{"compound": "marcasite chromium diantimonide", "method": "DFT-PBEsol", "remark": "not the ground state", "net spin moment [μB per atom]": 0.67, "experimental value": "CrSb2 (I4/mcm): saturation moment per atom 0.4 μB (saturation moment)"}